Calculated properties

Ru3FeLa4As4O4 [P-42m, tetragonal]
functional: r2SCAN meta-GGA
d ln M/d ln V: 1.20
bulk modulus under hydrostatic loading: 96.4 GPa

Ti3Ni5P4 (titanium nickel phosphide) [Pm, monoclinic]
functional: r2SCAN meta-GGA
absorptive part ε2 of the interband dielectric function averaged from 800 to 2500 nm: 36

Mg14MnFeO16 (magnesium manganese iron oxide) [Pmmm, orthorhombic]
functional: r²SCAN+U
density of states effective mass for electrons: 0.36 m₀
effective DOS Nc (T = 300 K): 5.5e+18 per cm³
energy distance to the next-lowest conduction band with the same spin orientation: 0.24 eV
valence-band hole effective mass: 26 m₀
hole DOS effective mass: 14 m₀
effective density of states in the valence band at 300 K: 1.4e+21 per cm³

YbMg2Cu9 [P63/mmc]
functional: r2SCAN meta-GGA
Cu–Cu nearest-neighbor distance: 2.45 Å
minimum Mg–Cu interatomic distance: 2.87 Å
minimum Yb–Cu interatomic distance: 2.87 Å

Zr-Zn compound Zr3Zn2 [P4/mmm, tetragonal]
functional: r2SCAN meta-GGA
E_f: -0.24 eV per atom

LuRu4B4 (lutetium ruthenium boride) [I41/acd, tetragonal]
functional: r2SCAN meta-GGA
real part of the dielectric function at 633 nm: 6.7
imaginary permittivity ε″ at 633 nm: 29

La-Co-Ir-In compound La6CoIrIn2 [I4/mmm, tetragonal]
functional: r2SCAN meta-GGA
principal EFG component Vzz at the Co site: -13.5 ×10²¹ V/m²
η of the EFG at Co: 0.00
modulus of the cobalt nuclear quadrupole coupling e²Qq/h: 137 MHz
Co NQR frequency ν_NQR (highest line): 29.4 MHz
principal EFG component Vzz at the In site: 1.00 ×10²¹ V/m²
η of the EFG at In: 0.00

La7Sb [Fm-3m]
functional: r2SCAN meta-GGA
principal EFG component Vzz at the Sb site: 0.00 ×10²¹ V/m²

Fe(C4H4N8)(SCN)2·2H2O [P-1]
functional: r²SCAN+rVV10 shifted to the HSE06 gap
principal refractive index at 589 nm (axis inclined 36° to c): 1.51
refractive index at 589 nm in a direction 27° from the b axis: 2.34
589 nm refractive index along an indicatrix axis inclined at 24° to a: 2.25

PaRb2Br2Cl4 [I4/mmm, tetragonal]
functional: r²SCAN+rVV10
Js: 0.040 T

LiClO4·H2O [C2/c, monoclinic]
functional: r2SCAN meta-GGA
⟨V_Bader⟩(Li): 3.2 Å^3
⟨V_Bader⟩(H): 2.0 Å^3
⟨V_Bader⟩(Cl): 5.2 Å^3
⟨V_Bader⟩(O): 15.6 Å^3

C6H7BrClN [Pca21, orthorhombic]
functional: r²SCAN+rVV10
E_f: -0.18 eV per atom

SnVO4 [I41md]
functional: r²SCAN+U shifted to the HSE06 gap
long-wavelength index of refraction: 2.26
high-frequency dielectric constant ε∞: 5.11
index of refraction at 589 nm: 2.37
Δn (long-wavelength limit): 0.063
589 nm birefringence: 0.059
Abbe's number: 14

Ni-Rh-Ga compound Ni4RhGa5 [P4/mmm, tetragonal]
functional: r2SCAN meta-GGA
remark: metallic, and in good metals electrons carry most of the heat
ratio of bulk modulus to shear modulus: 3.28
longitudinal sound velocity vL: 5.28 km s⁻¹
transverse elastic wave velocity vt: 2.46 km s⁻¹
average sound velocity: 2.77 km s⁻¹
θD: 357 K
minimum lattice thermal conductivity κ_min: 1.1 W/m·K

Sc-Ni-Pt compound Sc4NiPt2 [R-3m, rhombohedral]
functional: r2SCAN meta-GGA
hyperbolic spectral bandwidth Δ(ħω): 0.00 eV
absorptive part ε2 of the interband dielectric function averaged from 800 to 2500 nm: 32

BaAu7Ge2 [Cmmm]
functional: r2SCAN meta-GGA
wavelength of the dip in reflectivity: 520 nm
reflectance at the dip: 41 %

rhombohedral Cr2S3
functional: HSE06 hybrid DFT
theoretical energy gap: 1.34 eV
experiment: band gap = 0.98 eV (powder, UV-Vis absorption)

alpha-WNbLiO6
functional: r2SCAN meta-GGA
stiffness matrix element C11: 219 GPa
stiffness matrix element C12: 130 GPa
stiffness matrix element C13: 59.7 GPa
stiffness matrix element C33: 158 GPa
stiffness matrix element C44: 45.5 GPa
stiffness matrix element C66: 172 GPa

Mg-Ti-Zn compound Mg5TiZn6 [Cmmm, orthorhombic]
functional: r2SCAN meta-GGA
ε2 at 0.5 eV excluding the intraband (Drude) term: 104
ε2 at 0.75 eV excluding the intraband (Drude) term: 75
ε2 at 1 eV excluding the intraband (Drude) term: 55
ε2 at 1.25 eV excluding the intraband (Drude) term: 38
ε2 at 1.5 eV excluding the intraband (Drude) term: 36
ε2 at 2 eV excluding the intraband (Drude) term: 28

KCu2Mg2V3O12 [C2/c]
functional: r2SCAN meta-GGA
spacing between the uppermost valence band and the next one of like spin: 0.11 eV

Nb4MoSb4 (niobium molybdenum antimonide) [I4/m, tetragonal]
functional: r2SCAN meta-GGA
small-sphere absorption in water over the 400–700 nm range: 12 μm²/μm³
small-sphere absorption in water over the 700–1350 nm range: 4.6 μm²/μm³

Y-Pd-Zn compound Y2Pd2Zn3 [C2/m, monoclinic]
functional: r2SCAN meta-GGA
free-carrier plasma frequency: 4.23 eV
root-mean-square Fermi velocity: 5.25 ×10⁵ m/s
ρ0λ product: 15.5 ×10⁻¹⁶ Ω m²
minimum plasma frequency: 3.30 eV
largest intraband plasma frequency: 5.03 eV
ρ × λ (best axis): 11.7 ×10⁻¹⁶ Ω m²

Sc2InIrO8 (scandium indium iridium oxide) [Cmmm, orthorhombic]
functional: r2SCAN meta-GGA
ε2 at 0.5 eV excluding the intraband (Drude) term: 6.8
ε2 at 0.75 eV excluding the intraband (Drude) term: 6.5
ε2 at 1 eV excluding the intraband (Drude) term: 5.0
ε2 at 1.25 eV excluding the intraband (Drude) term: 7.4
ε2 at 1.5 eV excluding the intraband (Drude) term: 12
ε2 at 2 eV excluding the intraband (Drude) term: 9.7

In2SbTe [P4/mmm, tetragonal]
functional: r²SCAN+rVV10
small-sphere absorption in water over the 400–700 nm range: 11 μm²/μm³
small-sphere absorption in water over the 700–1350 nm range: 6.7 μm²/μm³

Ca2RuO4 (calcium ruthenium oxide) [I4/mmm, tetragonal]
functional: r2SCAN meta-GGA
D(EF): 0.24 per eV per atom

KB5O9H2 [P21/c, monoclinic]
functional: r²SCAN shifted to the HSE06 gap
direct absorption edge (α = 1 μm⁻¹): 8.17 eV
theoretical optical absorption onset relative to Eg: 0.49 eV
direct absorption edge (α = 10 μm⁻¹): 8.67 eV
direct optical absorption coefficient α at λ = 589 nm: 0.00 per μm
ideal solar conversion efficiency of a 0.5 micron thick PV cell without phonon-assisted absorption: 0.0 %

Sr3Ta2O8 (strontium tantalum oxide) [C2/c, monoclinic]
functional: r2SCAN meta-GGA
stiffness matrix element C46: 3.3 GPa

ZrSnSe4 (zirconium tin selenide) [Pmn21, orthorhombic]
functional: r²SCAN+rVV10
E_f: -0.94 eV per atom

Rb3BiV2O8 (rubidium bismuth vanadium oxide) [P-3m1, trigonal]
functional: r2SCAN meta-GGA
V 3d PDOS per atom integrated over occupied states: 3.0
occupied V 3d band center relative to the valence band maximum: -2.78 eV
O 2p PDOS per atom integrated over occupied states: 4.9
occupied O 2p band center relative to the valence band maximum: -1.77 eV

Au-Ga compound Au13Ga2 [P-1, triclinic]
functional: r2SCAN meta-GGA
DOS at EF with SOC: 0.30 per eV per atom

Ca-Au-Zn compound Ca2Au7Zn12 [P-6, hexagonal]
functional: r2SCAN meta-GGA
average Ca Bader charge: 1.46 e
average Au Bader charge: -1.02 e
average Zn Bader charge: 0.35 e

Y3CuAl3Ge2 [P-62m]
functional: r2SCAN meta-GGA
D(EF): 0.37 per eV per atom